Simulation summary

PBEsol against the same mixture predicts that CaBeSi (calcium beryllium silicide) [P6$_{3}$/mmc] (compare: mixture) has an energy above the competing phase assemblage at the GGA-PBEsol level of 45 meV/atom.
HSE gives TeO$_{2}$ [P2$_{1}$/c] a theoretical direct band gap of 4.40 eV. Measurements on TeO2 (alpha-TeO2 (paratellurite), P41212) find a smallest direct gap of 3.79 eV (powder, diffuse reflectance spectroscopy).
r²SCAN predicts that AcCdInO$_{4}$ (actinium cadmium indium oxide) [C2/c] has a mean atomic volume of 15.9 A^3/atom.
the learned potential PET-MAD, at its own relaxed structure and not DFT's predicts that KBe$_{6}$Se$_{2}$ (potassium beryllium selenide) [P$\bar{3}$] has a mean atomic volume of the MLFF-optimized structure of 15.98 A^3/atom, an E$_{f}$ (MLIP energies, MLIP-relaxed geometries) of -0.203 eV/atom and a MLIP energy above competing phases (MLIP-relaxed structures) of 356 meV/atom.
r2SCAN+U predicts that La$_{3}$Mn$_{2}$As$_{2}$F$_{7}$ [C2/m] has a D$_{calc}$ of 4.67 g/cm^3 and a decomposition energy ΔE$_{d}$ (compound minus competing phases) of -9 meV/atom.
GGA-PBE gives U$_{2}$N$_{2}$Te [I4/mmm] a D$_{calc}$ of 10.99 g/cm^3, a decomposition energy ΔE$_{d}$ (compound minus competing phases) of -83 meV/atom, a crystal binding energy relative to isolated atoms of 6.42 eV/atom and a Fermi-level density of states of 1.17 per eV per atom. Experiment gives it a density of 10.64 g/cm³ ((Na0.25Bi0.75)2O2Cl type, X-ray density).
GGA-PBE gives AgCl3 [R-3c] a D$_{calc}$ of 3.42 g/cm^3, a decomposition energy ΔE$_{d}$ (compound minus competing phases) of 123 meV/atom, a crystal binding energy relative to isolated atoms of 1.87 eV/atom and a Fermi-level density of states of 0.59 per eV per atom.
r2SCAN+U predicts that Ca$_{2}$CoFeO$_{6}$ (calcium cobalt iron oxide) [P2$_{1}$/c] has a D$_{calc}$ of 4.55 g/cm^3 and a Fermi-level density of states of 0.02 per eV per atom.